Ga3BN4 (Cm) by DFT-r2SCAN => volume 9.9 Å³/atom
Sr3WO6 (P21/c) by DFT-HSE06 => volume 14.7 Å³/atom
Sc3N2S (P63/mmc) by DFT-r2SCAN => volume 13.3 Å³/atom
Cr3Rh7 (Amm2) by DFT-r2SCAN => volume 13.5 Å³/atom
Ti6C5 (C2/m) by DFT-r2SCAN => volume 11.1 Å³/atom
CuCdF4 (I4/mcm) by r²SCAN+U => volume 12.2 Å³/atom [measured: volume = 12.21 Å³/atom (293 K, diffraction)]
CaZnSiO4·H2O (Cc) by r²SCAN+rVV10 => volume 10.6 Å³/atom [measured: volume = 10.78 Å³/atom (diffraction)]
pyrochlore Dy2V2O7 by DFT-HSE06 => volume 11.2 Å³/atom
DyCu4Zn2 (I4/mmm) by DFT-r2SCAN => volume 14.3 Å³/atom
La2MgSb4 (P-4m2), NSP calculation by vdW-DF-cx => volume 29.9 Å³/atom
ordered CdSe0.5S0.5 (P3m1) by DFT-HSE06 => volume 27.2 Å³/atom
Pm6BiO12 (R-3) by DFT-r2SCAN => volume 15.3 Å³/atom
Ge2Te3 (R-3m) by optB86b-vdW => volume 27.1 Å³/atom
NbMoO4 (Cmmm) by DFT-r2SCAN => volume 11.8 Å³/atom
V2InC (P63/mmc) by DFT-r2SCAN => volume 13.2 Å³/atom
CdTi2O5 (Cmcm) by DFT-r2SCAN => volume 12.4 Å³/atom
Sr5P8 (C2/m) by r²SCAN+rVV10 => volume 25.6 Å³/atom
Li2CuO2 (Immm) by DFT-r2SCAN => volume 9.7 Å³/atom [measured: volume = 9.80 Å³/atom (diffraction)]
scheelite CaWO4 by DFT-r2SCAN => volume 13.0 Å³/atom [measured: volume = 13.02 Å³/atom (298 K, diffraction)]
KBiCu2S3 (P-1) by r²SCAN+rVV10 => volume 21.8 Å³/atom
SrCu2GeSe4 (Ama2) by HSEsol => volume 23.2 Å³/atom
ordered Cd0.2Zn0.8Se (I-4) by DFT-r2SCAN => volume 23.8 Å³/atom
RbBiO2 (C2/c) by DFT-r2SCAN => volume 21.5 Å³/atom
Mn5Fe5Si6 (Amm2) by DFT-r2SCAN => volume 12.0 Å³/atom